How well do first-principles methods describe C26H34N4 (P-1)?

Volume. Calculations give 7.901 Å³/atom with PET-OMat-S+D3(BJ) (machine-learned potential), 7.923 Å³/atom with rVV10, 7.85 Å³/atom with r2SCAN+rVV10 and 8.056 Å³/atom with HSE06+D3. In the lab it is 8.30 Å³/atom (173 K, diffraction).